Task: estimate the DFT (PBEsol) result for TaCuSi2 [P4/nmm] (at the lattice parameters of HfCuSi2).
Answer: calculated E_gap 0.0 eV

Task: estimate the HSE12 result for MgLaAu2Zn2 [P-3m1].
Answer: calculated E_gap 0.0 eV

Task: estimate the M08-HX result for KC2N2Br [C2/m].
Answer: calculated E_gap 8.4 eV

In experiments on unstrained GaIn3As4 (alloy, F-43m), the band gap is 0.57 eV (13 K, photoluminescence).
Q: What does HSE06 hybrid DFT give for GaIn3As4 [P-3m1] (+4.5% shear strain between [1-100] and [0001])?
A: The calculated E_gap is 0.0 eV.

Task: estimate the HSE06 hybrid DFT result for Ti4CuAgAl6 [C2/m].
Answer: calculated E_gap 0.0 eV

Q: What does HSE06 hybrid DFT give for InAl3P3As [Pm]?
A: The calculated E_gap is 2.1 eV.

Task: estimate the AM05 result for Sc3ZnIn3Si2 [P-62m].
Answer: calculated E_gap 0.0 eV

Task: estimate the r2SCAN meta-GGA result for Ga3BN2P2 [Pm].
Answer: calculated E_gap 0.0 eV

Task: estimate the HSE06 hybrid DFT result for GaAl6N3As4 [R3m] (at the lattice parameters of GaAl6N3P4).
Answer: calculated E_gap 0.0 eV

Q: What does DFT (PBEsol) give for Pb4CdTeSe4 [I4/m]?
A: The calculated E_gap is 0.2 eV.

Task: estimate the r2SCAN meta-GGA result for LaScTe [P4/nmm].
Answer: calculated E_gap 0.0 eV

Q: What does HSE06 hybrid DFT give for Na2NiZnO4 [P2/m] (+1.2% uniaxial strain parallel to [100]) (remark: doubtful)?
A: The calculated E_gap is 1.2 eV.

Q: What does DFT (PBEsol) give for Ga2Al3P5 [R3m]?
A: The calculated E_gap is 1.4 eV.

Task: estimate the HSE06 hybrid DFT result for half-Heusler VCoSn [F-43m].
Answer: calculated E_gap 1.3 eV

Q: What does DFT (PBEsol) give for PdSeO4 [C2/c] (+3.6% uniaxial strain along [100])?
A: The calculated E_gap is 1.3 eV.

Task: estimate the HSE06 hybrid DFT result for ZnAgVO4 [I-4].
Answer: calculated E_gap 3.8 eV

Task: estimate the DFT (PBEsol) result for Pb3S2Se [I4/mmm] (under 4 GPa).
Answer: calculated E_gap 0.0 eV

Q: What does HISS+SOC give for Na2HgSiS4 [I-42m] (on the lattice of Ag2HgSiS4)?
A: The calculated E_gap is 3.1 eV.

Task: estimate the HSE06 hybrid DFT result for Cs2AuAs [Cmcm].
Answer: calculated E_gap 1.5 eV

Q: What does r2SCAN meta-GGA give for Ta3IrGa5 [P-62m]?
A: The calculated E_gap is 0.0 eV.

Task: estimate the HSE06 hybrid DFT result for Ba2Zn3 [R-3m] (at the lattice parameters of Ba2Au3).
Answer: calculated E_gap 0.0 eV

Task: estimate the r2SCAN0 result for Zn3Cd2In2S8 [F222].
Answer: calculated E_gap 3.3 eV

Q: What does TPSSh give for Rb3PTe4 [I-43m]?
A: The calculated E_gap is 1.4 eV.

Task: estimate the DD-r2SCANH result for LiScSTe [P3m1].
Answer: calculated E_gap 2.1 eV